First-principles data

| crystal | space group | functional | volume per atom [A^3/atom] | expt. |
|---|---|---|---|---|
| BeAg₂I₄ | I4̄2m | SevenNet-0 (machine-learned potential) | 37.5 | - |
| CaAgAs | P6̄2m | DFT-r2SCAN | 21.4 | volume = 21.32 Å³/atom (diffraction) |
| Ba8Mg | I4/mmm | DFT-PBEsol | 53.2 | - |
| ordered Sn₀.₇₅Si₀.₂₅O₂ | P3 | rigid-ion Morse (force field) | 24.6 | - |